Simulation summary

compound & symmetry & case & theory & remark & result & observed \\
\hline
purple plague (Al2Au) & - & in the unit cell of AuGa2 & PBEsol & - & density of states within about 0.2 eV of the Fermi level 0.308 states/eV per atom; mean Fermi velocity 10.90 10⁵ m/s; shear modulus (Hill average) 39.49 GPa; Young's modulus (Hill average) 103.7 GPa; elastic constant C11 129.2 GPa; elastic constant C12 73.95 GPa & - \\
NiFe3B2 & Cmcm & (001) in-plane biaxial strain of +1% & r2SCAN & - & density of states within about 0.4 eV of the Fermi level 0.490 states/eV per atom; spin polarisation near the Fermi level -41.64 %; largest spin moment on one atom 2.558 μB; energy relative to the unstrained cell 2.308 meV/atom; mean in-plane stress, positive in tension 3.908 GPa & - \\
hexagonal La2O3 & - & (0001) in-plane biaxial strain of -0.8% & PET-OMat-S+D3(BJ) (machine-learned potential) & - & lowest optical phonon at the zone centre (negative if imaginary) 100.9 cm⁻¹ & - \\
BiLi2 & Fd-3m & - & PBEsol & - & calculated band gap 0.0 eV & - \\
WRuO5 & I4mm & - & PBEsol & - & magnetic moment 0.1 μB per atom & - \\
PbLi2O3 & Cmc2_1 & - & PBEsol & - & hole mass (harmonic mean over directions) 1.609 m_e & - \\
Na3Cl2Br & P-6m2 & (0001) in-plane biaxial strain of -1.5% & r2SCAN & - & energy relative to the unstrained cell 2.762 meV/atom; mean in-plane stress, positive in tension -0.939 GPa & - \\
CdZn2S2Se & I-4m2 & -1% uniaxial strain along [100] & CHGNet 0.3.0 (machine-learned potential) & - & energy relative to the unstrained cell 0.347 meV/atom; uniaxial stress, positive in tension -0.450 GPa & - \\
WTiS2Se2 & P3m1 & at 1.5 GPa & rev-vdW-DF2 & - & change in volume -3.310 % & - \\
Mg3Cu3Sb4 & P-43m & - & PBE & - & density 4.992 g/cm³; mean distance to the nearest neighbour 2.700 Å; lattice constant a 6.297 Å; mean distance from the Sb site to its 6 nearest neighbours 2.754 Å & - \\
K3CO3F & R-3c & (10-10) in-plane biaxial strain of -2% & PBE & - & volume 17 Å³ per atom & unstrained K3CO3F (R-3c): volume 16.27 Å³/atom (diffraction) \\
PbFCl-type BaFI & - & - & optB88-vdW & - & lowest optical phonon at the zone centre (negative if imaginary) 68.00 cm⁻¹ & - \\
MgTe & F-43m & - & PET-OMAD-S (machine-learned potential) & - & bulk modulus 40 GPa & - \\
NbWS2Se2 & P-6m2 & - & GFN1-xTB (tight binding) & - & lowest optical phonon at the zone centre (negative if imaginary) 14.79 cm⁻¹ & - \\
GeSe & - & sheet & LDA & doubtful & electron affinity 3.5 eV & - \\
SnPtAlLi & F-43m & - & WC+SOC & - & density of states within about 0.2 eV of the Fermi level 0.241 states/eV per atom; mean Fermi velocity 6.744 10⁵ m/s & - \\
Ba2MnSnO6 & P-3m1 & -0.5% uniaxial strain along [0001] & PBE & - & lattice constant a 5.899 Å; lattice constant c 5.247 Å; density 5.715 g/cm³; mean distance to the nearest neighbour 2.136 Å; shortest distance from Sn to its first shell of neighbours 2.102 Å; longest distance from Sn to its first shell of neighbours 2.102 Å & - \\
TaPbAsO6 & P312 & - & MACE-MPA-0 (machine-learned potential) & - & bulk modulus 91 GPa & - \\
TaCu3Te4 & P-43m & - & PBE & - & volume 27 Å³ per atom & - \\
InRbBr4 & P2_1/c & - & PBEsol & - & transverse speed of sound in a polycrystal 1.263 km/s; elastic Debye temperature 129.7 K & - \\
HfSi3C4 & R3m & - & PET-OMAD-S+D3(BJ) (machine-learned potential) & - & volume 11 Å³ per atom & - \\
SnCr2V & Fm-3m & - & SevenNet-0 (machine-learned potential) & - & lowest optical phonon at the zone centre (negative if imaginary) 45.57 cm⁻¹ & - \\
epsilon-Ag3Sn & Pmmn & +1.5% uniaxial strain along [100] & revPBE+D3(BJ) & - & calculated band gap 0.0 eV & unstrained Ag3Sn (Pmmn): band gap 0 eV (a metal, no gap) \\
ordered Ge0.5Si0.5O2 & F-43m & - & r2SCAN & doubtful: it includes the strain energy of another functional's geometry & formation energy -2.3 eV per atom & - \\